## Ti10Mn8FeCo [I4/mmm]
DFT-PBEsol results
remark: without LO-TO splitting
maximum zone-center phonon frequency (no LO-TO splitting): 349 1/cm

## ordered AuAlS1.5Te0.5 [C2]
DFT-PBEsol results
remark: without LO-TO splitting
maximum zone-center phonon frequency (no LO-TO splitting): 429 1/cm

## Cu2Zn2F7 (copper zinc fluoride) [C2/m]
SevenNet-l3i5 (machine-learned potential) results
remark: without LO-TO splitting
maximum zone-center phonon frequency (no LO-TO splitting): 549 1/cm

## ordered Hf0.75Ti0.25Pd3 [P-3m1]
SevenNet-0 (machine-learned potential) results
remark: without LO-TO splitting
maximum zone-center phonon frequency (no LO-TO splitting): 197 1/cm

## Ge [C2/m]
DFT (r2SCAN) results
remark: without LO-TO splitting
maximum zone-center phonon frequency (no LO-TO splitting): 310 1/cm
lab value: Ge (Fd-3m): highest zone-centre phonon = 301 cm⁻¹ (Raman spectroscopy)

## HfSi3S8 [C2/m]
SevenNet-l3i5 (machine-learned potential) results
remark: without LO-TO splitting
maximum zone-center phonon frequency (no LO-TO splitting): 490 1/cm

## Cd-Sc-Zr compound CdSc2Zr [P4/mmm]
SevenNet-l3i5 (machine-learned potential) results
remark: without LO-TO splitting
maximum zone-center phonon frequency (no LO-TO splitting): 162 1/cm

## Eu-Mg-Y compound Eu3Mg4Y [P4/mmm]
hybrid DFT (HSE06) results
remark: without LO-TO splitting
maximum zone-center phonon frequency (no LO-TO splitting): 198 1/cm